Computed values

Calculations on Mn1 Na2 O6 Te1 [No. 146] with r²SCAN yield a largest site-resolved magnetic moment of 2.50 Bohr magnetons, a spontaneous magnetization of 0.00 T and an E(lowest non-FM order) − E(FM) of -2 meV per magnetic atom.
With r2SCAN+U, we obtain for Fe3TiO6 [Cm] a calculated bandgap of 0.4 eV.
Calculations on Al1 K1 O8 Si3 [No. 143] (compare: structure) with LDA against the same structure yield a ΔE (LDA) relative to the lower-lying structure reported for this attempt of 22 meV atom⁻¹.
With PBE0, we obtain for Ag1 Al1 F6 Tl2 [No. 225] an average volume per atom of 16 Å³ per atom.
Calculations on Co1 Mn1 Sb2 [No. 164] with GGA-PBE yield a PBE magnetocrystalline anisotropy field of -6.0 T, a magnetic hardness factor in GGA-PBE of 0.00, a theoretical maximum magnetic energy product from PBE of 0 kJ/m³ and a spontaneous magnetization μ_0M_s in GGA-PBE of 0.63 T.
With r2SCAN+rVV10, we obtain for CsPbI2Br perovskite [P4/mmm] an average volume per atom of 46 Å³ per atom. Experimentally, CsPbI2Br (P21/m) has a volume of 48.16 Å³/atom (295 K, diffraction).
Calculations on double perovskite Ba2MgWO6 with r²SCAN yield a modulus of rigidity (G) of 82.1 GPa and a Young's modulus of elasticity of 205 GPa.
With r²SCAN, we obtain for MnFe4Si3 [Cmcm] a mass per unit volume of 6.45 g/cm3, a decomposition energy (negative if stable) of -9 meV atom⁻¹, a cohesive energy E_c of 4.78 eV/atom and a N(E_F) of 0.37 per eV per atom.